Calculated properties

With HSE06, we obtain for CdZn3Te4 [P-4m2, tetragonal] (ε_biax = -0.8% in the (001) plane) a calculated band gap of 2.00 eV. Calculations on α-Al with PBEsol (remark: doubtful) yield a density of states within about 0.4 eV of the Fermi level of 0.374 states/eV per atom, a shear modulus (Hill average) of 30.48 GPa, a Young's modulus (Hill average) of 81.32 GPa, an elastic constant C11 of 108.0 GPa, an elastic constant C12 of 68.45 GPa and a Poisson's ratio (Hill average) of 0.334. In experiments on it, the shear modulus is 26 GPa (bulk), the Young's modulus is 69 GPa (wire), the C11 is 106.9 GPa (single crystal, 293 K, ultrasonic), the C12 is 61 GPa (fcc, single crystal, 298 K) and the Poisson's ratio is 0.34. With MACE-MPA-0 (machine-learned potential), we obtain for Nb3Rh [Pm-3n] (-2% biaxial strain in the (111) plane) a volume of 17.0 Å³ per atom. In the lab, unstrained Nb3Rh (Pm-3n) shows a volume of 16.73 Å³/atom (diffraction). With PBEsol, we obtain for KNaYScS4 [P2/m, monoclinic] a static dielectric constant of 17.3. With r2SCAN, we obtain for La4Pd3O8 [I4/mmm] a lowest optical phonon at the zone centre (negative if imaginary) of 21.16 cm⁻¹. Calculations on wurtzite CdS [P63mc] (+2% uniaxial strain along [0001]) with AM05 yield an energy relative to the unstrained cell of 1.962 meV/atom and a uniaxial stress, positive in tension of 1.410 GPa. Calculations on TmBi2O4Br [P4/mmm, tetragonal] (ε_biax = +0.75% in the (001) plane) with PBEsol+U yield a volume of 16.9 Å³ per atom. When unstrained TmBi2O4Br (P4/mmm) is measured, the volume is 16.95 Å³/atom (diffraction). Calculations on TiHf2V [F-43m, cubic] with r2SCAN (remark: doubtful) yield a magnetic moment of 0.15 μB per atom.